| crystal | symmetry | system | measured | functional | remark | result |
|---|---|---|---|---|---|---|
| C18H22Al2O4Se2 | P-1 | at 4 GPa | - | DD-r²SCANH | - | theoretical minimum direct band gap 5.936 eV |
| cubic Laves phase TiCo2 | - | - | - | EAM (force field) | - | arithmetic mean of the Voigt and Reuss shear moduli 67.61 GPa; Hill-averaged Young's modulus 177.6 GPa; elastic tensor component C11 229.3 GPa; elastic tensor component C12 123.0 GPa; elastic tensor component C44 79.42 GPa; Poisson's ratio from the Hill-averaged bulk and shear moduli 0.313 |
| CsMnOsO6 | #149 | - | - | WC | - | density of electronic states g(E) within roughly 0.4 eV on either side of the Fermi level 0.330 states/eV per atom; spin polarisation of the electronic states near the Fermi level 4.48 %; maximum local spin moment 2.513 μ_B |
| Y2Ru2O7 pyrochlore | - | -0.5% uniaxial strain along [001] | unstrained Y2Ru2O7 (Fd-3m): ordered moment 1.36 μB (for Ru, roughly, by neutron scattering) | HSE | doubtful: the cells may be in different spin or electronic states, so their differences needn't come from the stated change | maximum local spin moment 0.066 μ_B |
| MgCdZn4Se6 | P3m1 | - | - | WC | - | orientationally averaged effective hole mass (harmonic average) 0.384 m_e |
| Hf9Cd3CN2 | P-3m1 | on the lattice of Ti9Cd3CN2 | - | HSE | - | theoretical bandgap energy 0.00 eV |
| Ni3N | #182 | - | - | HSE | - | heat of formation 0.11 eV/atom |
| Au5Ag4Bi | #156 | - | - | PET-OMAD-S (machine-learned potential) | without LO-TO splitting | highest optical phonon frequency at Γ 168 cm⁻¹ |
| Cr2FeCo9N3 | #164 | - | - | r²SCAN | - | total magnetic moment per atom 1.57 μB per atom |
| Ti6MnCo | #139 | - | - | SevenNet-0 (machine-learned potential) | without LO-TO splitting | highest optical phonon frequency at Γ 235 cm⁻¹ |
| MoPd5 | #65 | - | - | HSE | - | atomic volume 14.8 Å^3/atom |
| Si3GeSn2 | #156 | - | - | r²SCAN | - | density of electronic states g(E) within roughly 0.4 eV on either side of the Fermi level 0.149 states/eV per atom |
| Ir3Co4 | #160 | +2% uniaxial strain along [1-100] | - | HSE | - | theoretical bandgap energy 0.00 eV |
| hexagonal WC | P-6m2 | - | formation enthalpy -38.1 kJ/mol (hexagonal, 298 K, error above 10%) | PET-MAD-S 1.6 (machine-learned potential) | - | heat of formation -0.22 eV/atom |
| ZrRhAl5 | P4/mmm | - | - | WC | - | density of electronic states g(E) within roughly 0.2 eV on either side of the Fermi level 0.328 states/eV per atom |
| Mg6TiSe8 | #225 | - | - | PBEsol+U | - | lowest zone-center optical phonon frequency (negative if imaginary) 67.17 cm⁻¹; mean high-frequency relative permittivity 7.360; direction-averaged n(0) 2.713; birefringence Δn (n_e − n_o) 0.000 |
| HfTi2VN4 | #8 | - | - | GGA-PBEsol | - | density 8.206 g/cm3; ⟨d_NN⟩ 2.114 Å; a-axis lattice constant 19.58 Å; unit-cell parameter b 3.024 Å; cell parameter along the c axis 5.232 Å; lattice angle β of the conventional cell 95.14 degrees |
| Ba3SiAlSn2 | #44 | on the lattice of Ba3GaAlSn2 | - | r²SCAN | - | density of electronic states g(E) within roughly 0.2 eV on either side of the Fermi level 0.483 states/eV per atom; arithmetic mean of the Voigt and Reuss shear moduli 21.40 GPa; Hill-averaged Young's modulus 52.03 GPa; Poisson's ratio from the Hill-averaged bulk and shear moduli 0.215; v_L (polycrystal) 3.542 km s⁻¹; S-wave velocity of the polycrystalline material 2.134 km s⁻¹ |
| Ta2VO6 | P42/mnm | - | - | SCAN | not the ground state | E_onset (α = 10 μm⁻¹) 1.117 eV; spectral reflectance at 589 nm 14.61 %; n(589 nm) 1.821; k (589 nm) 0.757; n(193 nm) 2.186; k (193 nm) 1.303 |
| Mg3Hg4Se7 | R3m | R3m order with 29% unlike pairs | - | B3LYP+SOC | doubtful: it includes the strain energy of another functional's geometry | energy relative to the R3m ordering with 14% unlike pairs 0.667 meV/atom |
| Ag2Cu2O3 | #141 | at 9 GPa | Ag2Cu2O3 (I41/amd) at ambient pressure: volume 13.22 Å³/atom (diffraction) | SevenNet-l3i5 (machine-learned potential) | - | atomic volume 12.8 Å^3/atom |
| Ba3Cu | Cmmm | - | - | HSE | - | atomic volume 56.8 Å^3/atom |
| C6H2B2Cl2O4 | P-1 | at 2 GPa | - | HSE06+D3 | doubtful | orientationally averaged effective hole mass (harmonic average) 1.565 m_e |
| MgRh4Al3 | #65 | +0.5% biaxial strain in the (001) plane | - | GGA-PBEsol | - | theoretical bandgap energy 0.00 eV |
| AuGa3As2Se2 | #115 | - | - | r²SCAN0 | - | atomic volume 23.3 Å^3/atom |
| Ni5Sn | #12 | spins ferromagnetic | - | r²SCAN | - | density of electronic states g(E) within roughly 0.4 eV on either side of the Fermi level 1.063 states/eV per atom; spin polarisation of the electronic states near the Fermi level -49.82 %; maximum local spin moment 0.446 μ_B |
| Ta2Ru4NiPt | P4/mmm | - | - | LAK | - | density of electronic states g(E) within roughly 0.2 eV on either side of the Fermi level 0.752 states/eV per atom |
| CuO | #154 | - | - | MVS | - | density of electronic states g(E) within roughly 0.4 eV on either side of the Fermi level 0.713 states/eV per atom |
| FeB | #187 | - | FeB (Pnma): band gap 0 eV (a metal, no gap) | HSE | - | theoretical bandgap energy 0.00 eV |
| TiNi2Si6 | #71 | +2% biaxial strain in the (010) plane | - | r²SCAN | - | a-axis lattice constant 3.720 Å; unit-cell parameter b 6.378 Å; cell parameter along the c axis 10.86 Å; density 4.302 g/cm3; ⟨d_NN⟩ 2.385 Å; distance from silicon to the closest atom in its first coordination shell 2.332 Å |
| ScAuNiGa | #186 | - | - | PET-OMat-S (machine-learned potential) | without LO-TO splitting | highest optical phonon frequency at Γ 223 cm⁻¹ |
| ZrMoN2 | #174 | - | - | PET-OMat-S (machine-learned potential) | - | lowest zone-center optical phonon frequency (negative if imaginary) 182.5 cm⁻¹ |